Benchmark for C17H22B10 (P-1)

Volume
- experiment: 9.63 Å³/atom (293 K, diffraction)
- calculated, r2SCAN+D3(BJ): 9.037 Å³/atom
- calculated, r2SCAN+D3(BJ)-ATM: 9.169 Å³/atom
- calculated, PET-OMat-S+D3(BJ) (machine-learned potential): 9.092 Å³/atom
- calculated, optPBE-vdW: 9.333 Å³/atom
- calculated, HSE06+D3: 9.2 Å³/atom
- calculated, PET-OMAD-S+D3(BJ) (machine-learned potential): 8.721 Å³/atom